DFT results

| formula | space group | system | method | remark | result | experiment |
|---|---|---|---|---|---|---|
| InBP2 | R3m | (11-20) surface, 5.5 Å film | DFT-PBE | - | surface energy σ 0.08 J m-2 | - |
| orthorhombic Ge2SSe | Pmc2_1 | two-dimensional structure, 2 monolayers | HSE06@PBE | doubtful | VBM depth below vacuum 5.05 eV | Ge2SSe (alloy, Pnma): ionisation energy 5.6 eV (XPS) |
| zinc-blende GaP(110) slab | F-43m | 7.7 Å thick film | HSE06@PBE | - | VBM depth below vacuum 5.80 eV | ionisation energy 6.01 eV ((110) face) |
| Ti2C | Fd-3m | - | DFT-PBEsol | - | density of states within about 0.4 eV of the Fermi energy 0.534 states/eV per atom | - |
| TiIrSi2 | Pmc21 | - | DFT-PBEsol | - | unit cell dimension a 3.825 Å; b lattice parameter 4.647 Å; unit-cell parameter c 6.286 Å; crystal density 8.805 g/cc; mean nearest-neighbour (NN) spacing 2.395 Å; shortest interatomic distance d_min 2.390 Å | - |
| Mg3CdO4 | P-43m | - | DFT (LDA) | doubtful: it includes the strain energy of another functional's geometry | ΔE_f -2.29 eV atom⁻¹ | - |
| monoclinic Sn4S5Te2Se | Cm | - | SevenNet-l3i5 (machine-learned potential) | - | incompressibility 28 GPa | - |
| rhombohedral In3GaAs4 | R3m | Si at the Ga position, 1 out of 4 | DFT-r2SCAN | - | unit cell dimension a 4.256 Å; unit-cell parameter c 41.58 Å; avg. dopant–NN distance (4 neighbors) 2.475 Å; volumetric strain based on volume per atom 0.354 % | - |